DFT results

Compound  Symmetry  Case  Method  Remark  Result  observed
TaTl3S4  I-43m, cubic  -  PBE0  -  volume 29.6 Å³/atom  volume 28.20 Å³/atom (diffraction)
Cu2MgSiS4  Pmn21  on the r2SCAN structure  DD-r2SCANH with spin-orbit coupling  -  calculated least direct gap 3.43 eV  optical gap 3.2 eV (at an unstated temperature, by diffuse reflectance)
Cd3Cs2Te4  Ibam, orthorhombic  -  AM05  -  lattice constant a 6.773 Å; lattice constant b 13.268 Å; lattice constant c 15.592 Å  a = 6.667, b = 13.01, c = 15.39 Å (diffraction, on the paper's own axes)
chalcopyrite ZnGeAs2  -  on the r2SCAN structure  G₀W₀@HSE06  -  calculated band gap 1.23 eV  band gap 1.15 eV
layered perovskite Ti2Nd2O7  -  -  r2SCAN0  -  lattice constant a 7.634 Å; lattice constant b 5.459 Å; lattice constant c 13.019 Å; cell angle β 98.49 degrees  a = 7.67, b = 5.46, c = 12.99 Å (on the paper's own axes)
NiLuC2  Amm2, orthorhombic  -  B3LYP  -  lattice constant a 3.530 Å; lattice constant b 4.478 Å; lattice constant c 6.015 Å  a = 3.447, b = 4.473, c = 5.979 Å (orthorhombic CeNiC2-type, Amm2 setting, powder XRD, on the paper's own axes)
ferruccite (NaBF4)  Cmcm  -  PET-OMat (a learned potential that was trained on PBE), at its own relaxed structure and not DFT's  -  volume 12.6 Å³/atom  volume 12.11 Å³/atom (diffraction)
CuSr2O2Cl2  I4/mmm, tetragonal  -  HSE06  -  static dielectric constant 10.0  static permittivity 8.3 (quoted experimental value)
VAgRb2S4  Fddd, orthorhombic  on the r2SCAN+rVV10 structure  r2SCAN+rVV10 with independent particles and HSE06's gap, where absorption reaches 1 per μm  by direct transitions alone, 0.15 eV above the indirect gap  calculated optical gap 2.51 eV  -
alpha-IrLi2O3  C2/m, monoclinic  -  LDA  -  volume 8.6 Å³/atom  -
wurtzite BeO  P63mc  on the r2SCAN structure  evGW0  -  calculated band gap 11.51 eV  band gap 10.59 eV (ground-state structure, not zinc-blende)
Bi2Hg3S2Cl8  C2/m  on the r2SCAN+rVV10 structure  CAM-B3LYP  -  calculated least direct gap 6.87 eV  band gap 3.26 eV (optical measurement)